First-principles data

According to SevenNet-0+D3(BJ) (machine-learned potential), CaSr2NAs (space group Imma, orthorhombic) has an atomic volume of 24 Å³/atom.
According to r²SCAN+D3(BJ)-ATM, C4N5S3 (space group P-1, triclinic) (pressurized to 4 GPa) has a mean density of states in a window of roughly ±0.4 eV centred on E_F of 0.148 states/eV per atom.
According to TPSS, HfBi12O20 (space group I23, cubic) has a m_e* of 0.54 m0.
According to r2SCAN meta-GGA, In5MnLa (space group P4/mmm, tetragonal) (ε_biax = +0.5% in the (100) plane) has a net spin moment of 0.5 μB per atom.
At the PET-OMat-S (machine-learned potential) level, Pd2NiSi2 (space group P3m1) shows an atomic volume of 16 Å³/atom.
At the DSH level, YSrF5 (space group P4/mmm, tetragonal) shows a calculated bandgap of 11.7 eV.
At the DFT (PBEsol) level, Zn2Mg2Se3Te (space group P3m1, trigonal) shows a harmonic mean of the directional hole effective masses of 0.411 m0.
At the DFT (PBEsol) level, Ni2Ca5Sr3S12 (space group R32, rhombohedral) shows a calculated lowest direct band-gap energy E_dir of 0.317 eV.
Experiment gives MoN (P63mc) a shear modulus of 190 GPa (ultrasonic sound velocities). At the DFT (PBEsol) level, molybdenum mononitride (space group Pnma, orthorhombic) shows a mean density of states in a window of roughly ±0.2 eV centred on E_F of 0.419 states/eV per atom, a polycrystalline shear modulus in the Voigt-Reuss-Hill approximation of 229.5 GPa, a polycrystalline Young's modulus (Hill) of 569.2 GPa, a ΔE relative to P63/mmc of -8.77 meV per atom, a VRH Poisson's ratio of 0.240 and a speed of sound (longitudinal, polycrystalline) of 8.506 km/s.
At the r²SCAN+D3(BJ) level, CH3F (space group P2_1/c, monoclinic) shows a calculated lowest direct band-gap energy E_dir of 7.797 eV.
According to DFT-LDA, PtCu3 (space group P4/nmm) has a mean density of states in a window of roughly ±0.2 eV centred on E_F of 0.508 states/eV per atom.
In the lab, C2ZnN2 (Pn-3m) at ambient pressure shows a refractive index of 1.47 (powder, at 589 nm, grain immersion in white light). At the HSE06+BSE level, C2ZnN2 (space group I-42d, tetragonal) (pressurized to 12 GPa) shows a binding energy of the first direct exciton of 1.203 eV, an energy of the first bright exciton of 5.198 eV and an index of refraction at 589 nm (excitons included) of 1.873.